First-principles data

crystal & space group & system & method & remark & result & measured \\
\hline
MgRbCsSe₂ & P4̄m2 & - & r2SCAN & - & formation energy -1.00 eV per atom & - \\
WMo3O12 & - & sheet, -2% biaxial strain in its plane & GLLB-SC & - & hole mass (harmonic mean over directions) 1.250 m_e & - \\
WHfCN & R3m & under 5 GPa & PBE & - & change in volume -1.607 % & - \\
C & Ia3̄ & - & PBE0@PBE & - & calculated smallest direct gap 4.310 eV & C (diamond, Fd-3m): smallest direct gap = 7.3 eV \\
Ge₂Si₃C₃Sn₂ & R3m & - & PBE & - & lattice constant a 3.627 Å; lattice constant c 45.20 Å; density 4.865 g/cm³; mean distance to the nearest neighbour 2.107 Å; shortest distance from Ge to its first shell of neighbours 2.318 Å; longest distance from Ge to its first shell of neighbours 2.396 Å & - \\
Ga2TeSe & P-3m1 & -2.4% uniaxial strain along [0001] & MACE-MPA-0+D3(BJ) (machine-learned potential) & - & volume 26.6 Å³ per atom & - \\
4H-BaRuO3 & P63/mmc & +2% biaxial strain in the (0001) plane & CHGNet 0.3.0 (machine-learned potential) & - & volume 14.4 Å³ per atom & unstrained BaRuO3 (R-3m): volume = 13.78 Å³/atom (diffraction) \\
ordered ZrS₀.₇₅Se₁.₂₅ & P3m1 & - & PET-MAD-S 1.6 (machine-learned potential) & doubtful: it includes the strain energy of another functional's geometry & formation energy -1.66 eV per atom & - \\
TiCrCN & Pmmm & ε_biax = +2.4% in the (001) plane & PBE & - & volume 9.8 Å³ per atom & - \\
W3MoS8 & - & sheet, +1% uniaxial strain in its plane, at right angles to a shortest lattice vector & PBEsol & - & mean distance to the nearest neighbour 2.397 Å; height between the outermost atoms 3.123 Å; shortest distance from Mo to its first shell of neighbours 2.397 Å; longest distance from Mo to its first shell of neighbours 2.406 Å; transverse strain in the plane -0.203 % & - \\
MgSiO₃ & Pbcn & +2.4% equibiaxial strain in (001), other strain components zero & LDA & - & mean distance to the nearest neighbour 1.705 Å; shortest distance from Si to its first shell of neighbours 1.605 Å; longest distance from Si to its first shell of neighbours 1.670 Å & - \\
BiSbSTe₂ & R3m & - & HSE06@PBE & - & calculated smallest direct gap 0.177 eV & - \\
Ti₂ZrHfO₈ & C222 & -1.5% axial strain in the [010] direction & PBE & doubtful & hole mass (harmonic mean over directions) 2.506 m_e & - \\
MgHgS2 & R3m & - & r2SCAN & - & mean electron effective mass 0.14 electron masses & - \\
rock salt SrTe & Fm3̄m & ε_biax = +1.5% in the (001) plane & PBEsol & - & volume 37.1 Å³ per atom & - \\
ordered Ta₀.₅Nb₀.₅C & P6̄ & under 5 GPa & PBE & - & lattice constant a 5.261 Å; lattice constant c 6.014 Å; density 10.29 g/cm³; mean distance to the nearest neighbour 2.158 Å; shortest distance from C to its first shell of neighbours 2.140 Å; longest distance from C to its first shell of neighbours 2.204 Å & - \\
21R-ZnS & - & starting from R3m structure 1 & HSE06 & - & calculated band gap 3.44 eV & ZnS (phase not stated): band gap = 3.7 eV (bulk) \\
MoW₃S₆Te₂ & Pm & ε_biax = +1.5% in the (001) plane & PBE0@PBE & - & calculated band gap 1.73 eV & - \\
monoclinic VAg₃O₄ & - & ε_biax = -2.25% in the (001) plane & r2SCAN & - & mean electron effective mass 1.43 electron masses & - \\
K2NiF4-type ZrBa₂O₄ & - & +3% axial strain in the [110] direction & rigid-ion Morse (force field) & - & volume 17.3 Å³ per atom & unstrained ZrBa2O4 (I4/mmm): volume = 17.16 Å³/atom (diffraction) \\
InAu₂ & Amm2 & ε_biax = -3% in the (001) plane & PET-MAD-S 1.6 (machine-learned potential) & - & energy relative to the unstrained cell 8.162 meV/atom; mean in-plane stress, positive in tension -2.188 GPa & - \\
SnPb₃S₂Te₂ & P4/mmm & - & PBEsol & - & formation energy -0.35 eV per atom & - \\
CrMoGe₂S₂ & P2/m & ε_biax = -1.5% in the (001) plane & PBEsol & - & longest distance from S to its first shell of neighbours 2.332 Å; strain normal to the (001) plane 1.537 % & - \\
InCu7O4 & C2/m & +1.5% biaxial strain in the (001) plane & PBEsol & - & energy relative to the unstrained cell 0.703 meV/atom; mean in-plane stress, positive in tension 0.552 GPa & - \\